LuH2O2Cl (Pnma, #62), substitutional nitrogen on the oxygen site (N_O) (site 2 of 2), with 6.25% nitrogen
functional: DFT (PBEsol)
total spin moment per cell: 1 Bohr magnetons

Hf4NiSi (I422), Pt substituting for Ni, 1 in 4
functional: r²SCAN+rVV10
remark: doubtful: the average over energy may be far from the value at the Fermi level itself, and can even change the other way
density of states N(E) averaged over approximately E_F ± 0.4 eV: 0.967 states/eV per atom

Fe11Si5 (Pm-3m, #221), substitutional cobalt on the iron site (Co_Fe) (next to 3 Fe and 5 Si), 1 of 22 replaced
functional: DFT (r2SCAN)
density of states N(E) averaged over approximately E_F ± 0.4 eV: 0.654 states/eV per atom
spin polarization around the Fermi energy: -1.84 %
total spin moment per cell: 30.43 Bohr magnetons
largest atomic spin magnetic moment: 2.806 Bohr magnetons

ordered Mg0.4Cd0.2Zn0.4Te (I-4m2, #119), (100) slab, film 6.7 angstroms in thickness
functional: AM05
electron affinity: 3.2 eV

beta-strontium cyanamide, (11-20) slab, film 5.9 angstroms in thickness
functional: DFT (r2SCAN)
valence band maximum below the vacuum level: 3.7 eV

In6N3PAs2 (Cm), O substituting for N (site 2 of 3), 1 in 9
functional: DFT (r2SCAN)
remark: doubtful
substitutional energy: -2.5 eV

ordered OsSi0.75Ge0.25 (R3, #146)
functional: HSEsol
computed energy band gap: 1.1 eV

ZrNbCGe (P-3m1, #164), (11-20) slab, film 4.9 angstroms in thickness
functional: PET-OMat-S (machine-learned potential)
specific surface energy: 2.0 J/m^2

YTaO4 (I41md)
functional: DFT (PBEsol)
computed direct gap E_g,dir: 3.642 eV
observed: YTaO4 (C2/c): band gap 5.0 eV (transmittance)

LiC2H3O5 (P1, #1), substitutional nitrogen on the oxygen site (N_O) (site 4 of 5), 1 of 20 replaced
functional: SOGGA
total spin moment per cell: 1 Bohr magnetons
largest atomic spin magnetic moment: 0.277 Bohr magnetons

MgCd2SSe2 (Cmc21), (100) surface, 18.9 Å film
functional: DFT (r2SCAN)
valence band maximum below the vacuum level: 6.5 eV

Y5SbBi4 (Immm, #71), neutral bismuth monovacancy (V_Bi) (site 1 of 2), periodic cell with 30 atoms
functional: DFT (r2SCAN)
density of states N(E) averaged over approximately E_F ± 0.4 eV: 0.216 states/eV per atom

ordered Ga0.6Al0.4P0.2As0.8 (Cm, #8)
functional: DFT (PBEsol)
ΔH_f: -0.4 eV atom⁻¹

B2 VRu, substitutional lanthanum on the vanadium site (La_V), 1 of 16 replaced
functional: vdW-DF3-opt2
density of states N(E) averaged over approximately E_F ± 0.4 eV: 1.422 states/eV per atom

MnFe5PtPd (Amm2, #38), substitutional silver on the palladium site (Ag_Pd), 1 of 4 replaced
functional: r²SCAN+rVV10
density of states N(E) averaged over approximately E_F ± 0.4 eV: 0.630 states/eV per atom
spin polarization around the Fermi energy: -54.58 %
total spin moment per cell: 76.44 Bohr magnetons
largest atomic spin magnetic moment: 3.823 Bohr magnetons

gallia (Pbcn, #60), (010) slab, film 5.0 angstroms in thickness
functional: TM
remark: doubtful: it includes the strain energy of another functional's geometry
specific surface energy: 1.7 J/m^2